DFT results

According to MACE-MPA-0 (machine-learned potential), rhombohedral GeSe in R3m has a mean atomic volume of 23.5 A^3/atom. Experiment gives GeSe (Pnma) a volume of 22.91 Å³/atom (diffraction).
At the r²SCAN level, InAlSb2 in P-4m2 (-2.25% biaxial strain in the (001) plane, other dimensions held) shows a strain-induced change in total energy of 12.05 meV per atom and an average in-plane normal stress (+ tensile, − compressive) of -2.808 GPa.